At the HSE06 level, O'3-NaNiO2 [C2/m] shows a maximum spin magnetic moment on a single atom of 0.884 μ_B. Experimentally, it has an ordered moment of 1 μB (monoclinic Jahn-Teller distorted layered structure, powder, for Ni, neutron diffraction). According to rev-vdW-DF2, PdNi3GeSi3 [Pm] (remark: doubtful: it includes the strain energy of another functional's geometry) has a formation enthalpy of -0.44 eV per atom. At the MACE-MPA-0 (machine-learned potential) level, CrMnO4 [Cmmm] (+2.4% uniaxial strain along [001]) shows an average volume per atom of 10.0 Å^3/atom. Measurements on unstrained CrMnO4 (Cmcm) find a volume of 12.84 Å³/atom (298 K, diffraction). According to MACE-MPA-0 (machine-learned potential), Sn3Si7 [#160] (remark: without LO-TO splitting) has a maximum zone-center phonon frequency (no LO-TO splitting) of 412 cm⁻¹.